Computed values

HSE gives SnHgS2 (space group P3m1) (remark: doubtful: it relaxed to a cell whose proportions differ from the given one's by over 8%) a calculated band gap E$_g$ of 0.6 eV.
evGW@r2SCAN predicts that CuAlSTe (space group Cc) (+3% biaxial strain in the (001) plane, other dimensions held) has a calculated band gap E$_g$ of 2.0 eV.
MN12-SX predicts that Ga$_2$In (space group Fd$\bar{3}$m, No. 227) has a calculated band gap E$_g$ of 0.0 eV.
HSE gives β1-V$_2$H a calculated band gap E$_g$ of 0.0 eV. When VH0.5 (alloy) is measured, the band gap is 0 eV (a metal, no gap).
HSE predicts that Ca$_2$BaBr$_6$ (space group P$\bar{3}$1m, No. 162) has a calculated band gap E$_g$ of 5.9 eV.
r²SCAN gives ordered Mg$_{0.5}$Zn$_{0.5}$O (space group P$\bar{6}$m2, No. 187) (uniaxially strained by +2.4% along [1$\bar{1}$00]) (remark: doubtful: two programs disagree under PBEsol) a calculated band gap E$_g$ of 1.7 eV. In experiments on Mg0.5Zn0.5O (alloy, P63mc), the band gap is 4.5 eV (film).
PBEsol+DMFT predicts that W$_2$VCN$_2$ (space group C2, No. 5) (under 10 GPa) has a calculated band gap E$_g$ of 0.0 eV.
HSE gives Mg$_5$OTe$_4$ (space group I$\bar{4}$m2, No. 119) a calculated band gap E$_g$ of 3.1 eV.
WC gives Zn$_2$Sr$_2$OSe$_2$F$_2$ (space group I4/mmm, No. 139) (keeping the Ba$_2$Zn$_2$OSe$_2$F$_2$ lattice) a calculated band gap E$_g$ of 2.0 eV.
r2SCAN+D3(BJ) predicts that Rb2CaMgSb2 (space group P-4m2) has a calculated band gap E$_g$ of 1.7 eV.
HSE06+D3(BJ) predicts that Al$_2$MgSe$_4$ (space group R$\bar{3}$m, No. 166) has a calculated band gap E$_g$ of 2.2 eV.
r²SCAN predicts that Zn$_4$Hg$_2$S$_3$Se$_3$ (space group P3m1, No. 156) (uniaxially strained by -2% along [0001]) has a calculated band gap E$_g$ of 1.0 eV.
GGA-PBEsol gives InAu$_2$Y$_3$ (space group P4/mmm, No. 123) (under biaxial strain of +1% in the (100) plane) a calculated band gap E$_g$ of 0.0 eV.
HSE gives La$_3$O$_4$Br (space group P4/mmm, No. 123) a calculated band gap E$_g$ of 3.9 eV.
r²SCAN predicts that SnPb$_5$Te$_6$ (space group P$\bar{3}$m1, No. 164) has a calculated band gap E$_g$ of 0.9 eV.
HSE06+D3(BJ) predicts that W2MoS5Te (space group P3m1) has a calculated band gap E$_g$ of 0.6 eV.
GGA-PBEsol gives GaIn$_2$P$_2$As (space group Cm, No. 8) (keeping the In$_2$GaP$_2$Sb lattice) a calculated band gap E$_g$ of 0.0 eV.
DD-r2SCANH gives GaBiO$_3$ (space group Pcca, No. 54) (uniaxially strained by -1.2% along [001]) a calculated band gap E$_g$ of 3.8 eV.
r²SCAN gives Sr2ZrTiN4 (space group P4mm) (on the lattice of Ba2ZrTiN4) a calculated band gap E$_g$ of 1.3 eV.
WC gives SnSbO$_2$I (space group I4mm, No. 107) a calculated band gap E$_g$ of 1.3 eV.
DFT-LDA predicts that Ir$_3$Cr (space group Pm$\bar{3}$m, No. 221) (under biaxial strain of -1.5% in the (110) plane) has a calculated band gap E$_g$ of 0.0 eV.
BLYP predicts that Al$_2$Ga$_3$InP$_6$ (space group P3m1, No. 156) has a calculated band gap E$_g$ of 0.8 eV.
DD-r2SCANH predicts that Ta$_2$O$_5$ (space group Pmmn, No. 59) (under biaxial strain of +1.6% in the (100) plane) has a calculated band gap E$_g$ of 4.8 eV. In experiments on unstrained Ta2O5 (phase not stated), the band gap is 4.0 eV (approximate).
TM gives Hf$_3$BN$_2$ (space group Immm, No. 71) (under biaxial strain of -2.25% in the (001) plane) a calculated band gap E$_g$ of 0.0 eV.